Calculated properties

According to BLYP, cubic InNiPdZn in No. 216 has a density of states within about 0.2 eV of the Fermi level of 0.499 states/eV per atom and a mean Fermi velocity of 7.287 10⁵ m/s. At the GGA-PBEsol level, tetragonal ZnAg2 in No. 139 (-1.2% biaxial strain in the (100) plane) shows a volume of 15.6 Å³ per atom. According to r²SCAN+D3(BJ), orthorhombic Bi4S4Br2ICl in No. 42 has a hole mass (harmonic mean over directions) of 0.572 m_e and a highest zone-centre vibration of the computed cell of 284.1 cm⁻¹. At the GGA-PBEsol level, orthorhombic ordered Sn0.1Ge0.9 in No. 44 shows a volume of 23.9 Å³ per atom. At the r²SCAN level, Ru7Pd in Im-3m (on the lattice of Fe7Pd) shows a lowest optical phonon at the zone centre (negative if imaginary) of -299.3 cm⁻¹. At the SevenNet-0 (machine-learned potential) level, tetragonal SnTl2Te in No. 122 shows a lowest optical phonon at the zone centre (negative if imaginary) of 18.11 cm⁻¹. At the MACE-MPA-0 (machine-learned potential) level, tetragonal Cu3Si in No. 123 shows a formation energy of 0.04 eV per atom. As measured, Cu3Si (phase not stated) has a formation enthalpy of -13.6 kJ/mol. At the r²SCAN level, ScInN2 in Pmmm shows a volume of 12.1 Å³ per atom. According to GGA-PBEsol, thortveitite (Sc2Si2O7) in C2/m has a formation energy of -3.27 eV per atom. According to r²SCAN, gurimite (V2Ba3O8) (-0.75% uniaxial strain along [1-100]) has a calculated smallest direct gap of 4.357 eV. Experimentally, unstrained V2Ba3O8 (R-3m) has a band gap of 3.57 eV (powder, UV-vis diffuse reflectance). At the TPSS level, cubic RuHfK2O6 in No. 225 shows a spin polarisation near the Fermi level of 44.94 % and a largest spin moment on one atom of 0.767 μB. According to DFT-LDA, orthorhombic Hg2Zn2MgTe5 in No. 44 has a formation energy of -0.37 eV per atom.